Simulation summary

| formula | symmetry | experiment | functional | remark | ΔE_f [eV atom⁻¹] |
|---|---|---|---|---|---|
| Ba2 Eu1 O6 Sb1 | No. 225 | - | BLYP | - | -2.5 |
| Sr2CaWO6 | P21/c | - | HSEsol | - | -2.9 |
| D022 NbAl3 | - | - | r²SCANh | - | -0.5 |
| B6 Pr1 | No. 221 | - | vdW-DF-cx | - | -0.5 |
| Heusler Co2FeSi | - | formation enthalpy -154 kJ/mol (powder, 298 K, high-temperature direct synthesis calorimetry) | DFT (PBEsol) | - | -0.4 |
| MnGa4 | Im-3m | - | revPBE+D3 | - | -0.2 |
| beta-MnS | No. 216 | formation enthalpy -47.6 kcal/mol, or -1.03 eV/atom (β, sphalerite, 298 K) | rVV10 | - | -0.6 |
| MnAl2O4 spinel | Fd-3m | formation enthalpy -501.4 kcal/mol (spinel, 298 K) | PBE+D3 | D3 may have made this false | -2.6 |
| 1T-CrTe2 | P-3m1 | - | B3LYP | - | -0.3 |
| Ga3 Sc5 | No. 193 | formation enthalpy -475 kJ/mol (give or take 0.021, by high-temperature direct synthesis calorimetry) | MACE-MPA-0 (a learned potential that was trained on PBE), at its own relaxed structure and not DFT's | - | -0.5 |
| In1 Rb1 S2 | No. 15 | - | DFT (PBE) | - | -1.0 |
| As1 K3 S11 Ta2 | No. 9 | - | DFT (PBEsol) | - | -0.9 |